Simulation summary

crystal  symmetry  case  functional  remark  result  measured
MgCdZnO$_3$  P2$_1$/m, #11  -  GGA-PBEsol  -  K$_0$ 157 GPa  -
zinc-blende SiGe  F-43m, #216  -  PBEsol0  doubtful: it includes the strain energy of another functional's geometry  ΔH$_{mix}$ from the Fd-3m end members Si and Ge 19.57 meV atom⁻¹  -
Cd5ZnS6  P3m1  Se substituting for S (site 3 of 6), 1 in 18  r²SCAN  -  a 4.104 Å; lattice parameter c 20.23 Å; average distance from the impurity site to the 4 nearest atoms 2.571 Å; ΔV$_{atom}$/V$_{atom}$ 0.749 %  -
tetragonal tin monoxide  -  ultrathin sheet, 5 monolayers  PBE+D3(BJ)  -  ionisation energy 4.16 eV  SnO (P4/nmm): ionisation energy = 4.65 eV (film, p-type, measured in air, photoelectron spectroscopy in air)
Sb3GaSe4Te2  -  Br substituting for Se (site 3 of 4) in a sheet, 1 in 8  GGA-PBEsol  doubtful  WF 4.52 eV  -
Cd$_4$SnSiO$_8$  C2/m, #12  -  SevenNet-0 (machine-learned potential)  -  atomic volume 13.5 Å³ per atom  -
TaWO4  Cmmm  -  GGA-PBE  -  formation energy from the elements -2.17 eV atom⁻¹  -
wurtzite lithium chloride  -  (11-20)-oriented surface, 13.7 Å slab  MACE-MPA-0 (machine-learned potential)  -  surface energy per unit area 0.20 J m⁻²  -
LaZnSbO  -  (100) film, about 8 Å thick (on the ordered crystal's own axes), with P for the outermost Sb  HSE  -  ionisation energy 3.09 eV  -
TaNb2N3  P-6m2  neutral Nb-on-Ta antisite, 24-atom cell, from the pure elements  AM05  doubtful: it includes the strain energy of another functional's geometry  formation enthalpy 0.01 eV  -
Mg3ZnS4  Pm-3m  -  GGA-PBEsol  -  K$_0$ 83 GPa  -
YGaO$_3$  R32, #155  -  r²SCAN  -  G$_{VRH}$ 68.09 GPa; Hill-averaged Young's modulus 181.4 GPa; c$_{11}$ 303.8 GPa; c$_{12}$ 154.0 GPa; c$_{13}$ 125.1 GPa; c$_{33}$ 227.0 GPa  -
zinc-blende gallium phosphide  -  (110)-oriented surface, 7.7 Å slab  PBE+D3  doubtful: it includes the strain energy of another functional's geometry  surface energy per unit area 0.95 J m⁻²  surface energy = 0.94 J/m² ((110) face, fracture energy, fracture experiments)
InGaS$_2$  R3m, #160  ultrathin sheet, 2 monolayers  PBEsol+D3  -  calculated bandgap energy 1.35 eV  -
15R-zinc sulphide  -  -  PET-OMAD-S+D3(BJ) (machine-learned potential)  -  atomic volume 18.7 Å³ per atom  volume = 19.85 Å³/atom (15-layer polytype, diffraction)
Zn$_2$SSe  R3m, #160  neutral Se vacancy (VSe), supercell of 28 atoms  r²SCAN  -  average outward breathing displacement of the defect's nearest neighbours -0.300 Å; max. displacement of host atoms 0.605 Å  -